Benchmark for C40 VSi2

C33
- calculated, PBE: 438 GPa
- calculated, LDA: 477 GPa
- calculated, MACE-MPA-0 (machine-learned potential): 467.5 GPa
- calculated, r2SCAN: 466 GPa
- calculated, PBEsol: 467.4 GPa
- calculated, PET-OMAD-S (machine-learned potential): 396.5 GPa
- measured: 422.3 GPa (experimental value quoted from Chu et al. 1996)

Lattice constant c
- calculated, PBEsol: 6.319 Å
- calculated, PBE: 6.363 Å
- calculated, LDA: 6.285 Å
- calculated, r2SCAN: 6.321 Å
- measured: 6.374 Å (hexagonal)
- measured: 6.4 Å (hexagonal)
- measured: 6.36 Å (C40)

C11
- calculated, MACE-MPA-0 (machine-learned potential): 424.9 GPa
- calculated, PBE: 366.3 GPa
- calculated, PET-OMAD-S (machine-learned potential): 359.1 GPa
- calculated, LDA: 407.6 GPa
- calculated, PBEsol: 395.2 GPa
- calculated, r2SCAN: 400.1 GPa
- measured: 357.8 GPa (experimental value quoted from Chu et al. 1996)

Poisson's ratio
- calculated, MACE-MPA-0 (machine-learned potential): 0.229
- calculated, PBE: 0.169
- calculated, r2SCAN: 0.16
- calculated, LDA: 0.168
- calculated, PET-OMAD-S (machine-learned potential): 0.19
- calculated, PBEsol: 0.172
- measured: 0.158 (single crystal, Hill average of measured single-crystal elastic constants)
- measured: 0.167

Volume
- calculated, LDA: 12.25 Å³/atom
- calculated, MS0: 12.56 Å³/atom
- calculated, HSE06: 12.37 Å³/atom
- calculated, mBEEF: 12.38 Å³/atom
- calculated, OFR2: 12.46 Å³/atom
- calculated, r2SCAN: 12.49 Å³/atom
- calculated, PBE: 12.77 Å³/atom
- calculated, SevenNet-l3i5 (machine-learned potential): 12.78 Å³/atom
- calculated, PBEsol: 12.44 Å³/atom
- calculated, optB88-vdW: 12.93 Å³/atom
- calculated, MACE-MPA-0 (machine-learned potential): 12.62 Å³/atom
- calculated, HSE12s: 12.26 Å³/atom
- calculated, revTPSS: 12.42 Å³/atom
- calculated, MS-B86bl: 12.63 Å³/atom
- measured: 12.82 Å³/atom (diffraction)

Band gap
- calculated, SCAN: 0.00 eV
- calculated, HSE06: 0.00 eV
- calculated, LDA (VWN): 0.00 eV
- calculated, AM05: 0.00 eV
- calculated, MVS: 0.00 eV
- calculated, PBE: 0.00 eV
- calculated, mBEEF: 0.00 eV
- calculated, PBEsol: 0.00 eV
- calculated, r2SCAN: 0.00 eV
- calculated, LDA: 0.00 eV
- calculated, r2SCAN+rVV10: 0.00 eV
- calculated, optB86b-vdW: 0.00 eV
- calculated, revTPSS: 0.00 eV
- calculated, vdW-DF-cx: 0.00 eV
- measured: 0 eV (a metal, no gap)

Lattice constant a
- calculated, PBE: 4.567 Å
- calculated, r2SCAN: 4.532 Å
- calculated, LDA: 4.503 Å
- calculated, PBEsol: 4.526 Å
- measured: 4.56 Å (C40)
- measured: 4.562 Å (hexagonal, CrSi2 type)
- measured: 4.6 Å (hexagonal)

Thermal expansion at 300 K
- calculated, PET-OMAD-S (machine-learned potential): 8.12 10⁻⁶/K
- calculated, PBEsol: 7.659 10⁻⁶/K
- measured: 11.2 10⁻⁶/K (298 K)

Shear modulus
- calculated, LDA: 164.5 GPa
- calculated, MACE-MPA-0 (machine-learned potential): 148.8 GPa
- calculated, PBE: 148 GPa
- calculated, r2SCAN: 162.8 GPa
- calculated, PBEsol: 157.6 GPa
- calculated, PET-OMAD-S (machine-learned potential): 137.8 GPa
- measured: 142 GPa

Formation energy
- calculated, optB88-vdW: -0.298 eV/atom
- calculated, rVV10: -0.345 eV/atom
- calculated, PBE: -0.486 eV/atom
- calculated, mBEEF: -0.393 eV/atom
- calculated, r2SCAN+rVV10: -0.494 eV/atom
- calculated, r2SCAN-L: -0.349 eV/atom
- calculated, PET-OMat-S (machine-learned potential): -0.482 eV/atom
- calculated, r2SCAN: -0.465 eV/atom
- calculated, RPA@r2SCAN: -0.396 eV/atom
- calculated, HSE06: -0.538 eV/atom
- calculated, PBEsol: -0.593 eV/atom
- calculated, vdW-DF-cx: -0.533 eV/atom
- calculated, MACE-MPA-0 (machine-learned potential): -0.486 eV/atom
- calculated, r2SCAN+D3(BJ): -0.531 eV/atom
- measured: -30 kcal/mol, or -0.434 eV/atom (formation enthalpy, 298 K)
- measured: -125.52 kJ/mol, or -0.43364 eV/atom (formation enthalpy, 298 K)
- measured: -122.2 kJ/mol, or -0.4222 eV/atom (formation enthalpy, hexagonal, 298 K)
- measured: -122 kJ/mol, or -0.422 eV/atom (formation enthalpy, 298 K, Knudsen effusion mass spectrometry)